{"compound": "MgTlBi", "space_group": "Cmcm", "method": "r2SCAN+rVV10", "cell volume per atom [Å³/atom]": 29.0}
{"compound": "orthorhombic Na3NbSe4", "space_group": "Cmc21", "method": "DFT-PBE", "cell volume per atom [Å³/atom]": 26.9}
{"compound": "orthorhombic Ba2CuAlS4", "space_group": "Fddd", "method": "hybrid DFT (HSE06)", "cell volume per atom [Å³/atom]": 24.8}
{"compound": "monoclinic Ce2CrMoO6", "space_group": "P21/c", "method": "DFT (r2SCAN)", "cell volume per atom [Å³/atom]": 12.3}
{"compound": "orthorhombic MnNi4P", "space_group": "Cmcm", "method": "DFT (r2SCAN)", "cell volume per atom [Å³/atom]": 11.2}
{"compound": "orthorhombic Ba2NiH5", "space_group": "Pmn21", "method": "DFT (r2SCAN)", "cell volume per atom [Å³/atom]": 15.3}
{"compound": "rhombohedral Rb2KScF6", "space_group": "R3", "method": "DFT (r2SCAN)", "cell volume per atom [Å³/atom]": 19.4, "observed": "Rb2KScF6 (P21/c): volume = 18.16 Å³/atom (150 K, diffraction)"}
{"compound": "tetragonal KBeGaAs2", "space_group": "I-4m2", "method": "r2SCAN+rVV10", "cell volume per atom [Å³/atom]": 21.6}
{"compound": "MgCuAs", "space_group": "Pnma", "method": "DFT (r2SCAN)", "cell volume per atom [Å³/atom]": 16.3, "observed": "volume = 16.40 Å³/atom (diffraction)"}
{"compound": "rhombohedral NiGe(BO3)2", "space_group": "R-3", "method": "r2SCAN+U", "cell volume per atom [Å³/atom]": 8.6}
{"compound": "tetragonal Pb2BrClF2", "space_group": "P4mm", "method": "DFT (r2SCAN)", "cell volume per atom [Å³/atom]": 21.6}
{"compound": "Y2Co15Ni2", "space_group": "C2/m", "method": "DFT (r2SCAN)", "cell volume per atom [Å³/atom]": 12.6}
{"compound": "orthorhombic MoFe2B4", "space_group": "Immm", "method": "DFT-PBE", "cell volume per atom [Å³/atom]": 8.3, "observed": "volume = 8.47 Å³/atom (diffraction)"}
{"compound": "orthorhombic Zr3TiCdAl2", "space_group": "Pmmm", "method": "DFT (r2SCAN)", "cell volume per atom [Å³/atom]": 19.4}
{"compound": "tetragonal InGa4As4P", "space_group": "I-4", "method": "DFT (r2SCAN)", "cell volume per atom [Å³/atom]": 23.2}
{"compound": "cubic CaCu3Rh4O12", "space_group": "Im-3", "method": "DFT (r2SCAN)", "cell volume per atom [Å³/atom]": 10.1}
{"compound": "trigonal RbTl5O3", "space_group": "P31m", "method": "r2SCAN+rVV10", "cell volume per atom [Å³/atom]": 23.5}
{"compound": "orthorhombic La2NiSb", "space_group": "Pnma", "method": "DFT (r2SCAN)", "cell volume per atom [Å³/atom]": 28.1}
{"compound": "cubic calcium fluoride", "method": "r2SCAN+rVV10", "cell volume per atom [Å³/atom]": 13.2, "observed": "volume = 13.50 Å³/atom (100 K, diffraction)"}
{"compound": "tetragonal Cu3Zn2In3S8", "space_group": "P-4", "method": "DFT (r2SCAN)", "cell volume per atom [Å³/atom]": 20.8}
{"compound": "DyMg7", "space_group": "Fm-3m", "system": "no spin", "method": "DFT-PBE", "cell volume per atom [Å³/atom]": 24.8}
{"compound": "trigonal CeCrOsO6", "space_group": "P312", "method": "r2SCAN+U", "cell volume per atom [Å³/atom]": 12.3}
{"compound": "trigonal Ag2PdBr6", "space_group": "P-31m", "method": "r2SCAN+rVV10", "cell volume per atom [Å³/atom]": 28.0}
{"compound": "hexagonal CrIr3B", "space_group": "P63/mmc", "method": "DFT (r2SCAN)", "cell volume per atom [Å³/atom]": 12.8}
{"compound": "tetragonal Ba3V2O5I2", "space_group": "I4/mmm", "method": "r2SCAN+rVV10", "cell volume per atom [Å³/atom]": 20.1}
{"compound": "rhombohedral AlVO3", "space_group": "R3c", "method": "r2SCAN+U", "cell volume per atom [Å³/atom]": 9.3}
{"compound": "tetragonal Cu2CdSiS4", "space_group": "I-42m", "method": "HSEsol", "cell volume per atom [Å³/atom]": 18.8, "observed": "Cu2CdSiS4 (Pmn21): volume = 19.24 Å³/atom (diffraction)"}
{"compound": "hexagonal NpZn2", "space_group": "P6/mmm", "method": "DFT (r2SCAN)", "cell volume per atom [Å³/atom]": 18.4}
{"compound": "tetragonal ScAu2", "space_group": "I4/mmm", "method": "DFT (r2SCAN)", "cell volume per atom [Å³/atom]": 18.3}
{"compound": "Co2VO4", "space_group": "Fd-3m", "method": "r2SCAN+rVV10", "cell volume per atom [Å³/atom]": 10.1}
{"compound": "CeCoGa", "space_group": "Pnma", "method": "DFT (r2SCAN)", "cell volume per atom [Å³/atom]": 17.9}
{"compound": "orthorhombic Hg5Sb2Te3", "space_group": "Pmma", "system": "NM calculation", "method": "DFT (r2SCAN)", "cell volume per atom [Å³/atom]": 35.1}